First-principles data

LiCaN (space group #62) | PET-OMAD-S+D3(BJ) (machine-learned potential) | mean atomic volume 13.3 Å3/atom
ZrV3Ru4 (space group Im-3m) | HSE06 | mean atomic volume 14.5 Å3/atom
NiAuIn (space group #74) | PET-OMat-S (machine-learned potential) | mean atomic volume 18.9 Å3/atom
Mg3HfTi2Ir3Al3 (space group #44) | PET-OMAD-S+D3(BJ) (machine-learned potential) | mean atomic volume 14.9 Å3/atom
niobium monosulfide (NbS) (space group #187), biaxial ε_∥ = +1%, (10-10) plane | MS-B86bl | mean atomic volume 15.7 Å3/atom; vs expt.: unstrained NbS (P-6m2): volume 15.55 Å³/atom (diffraction)
Sc3Pd2Au (space group #123) | r²SCAN+rVV10 | mean atomic volume 18.2 Å3/atom
Ti2TaGe2Si4 (space group #21) | r2SCAN | mean atomic volume 14.7 Å3/atom
IrRhZnGa (space group #216), biaxial ε_∥ = -1.5%, (110) plane | HSE06 | mean atomic volume 13.2 Å3/atom
MgCd5Te6 (space group C222) | PBEsol | mean atomic volume 34.0 Å3/atom
Ti2PtNiGe2 (space group #160) | SCAN+rVV10 | mean atomic volume 15.8 Å3/atom
Ba2CuZn (space group #160) | rev-vdW-DF2 | mean atomic volume 37.0 Å3/atom
LiCuIn2TeSe3 (space group #8) | r2SCAN | mean atomic volume 26.8 Å3/atom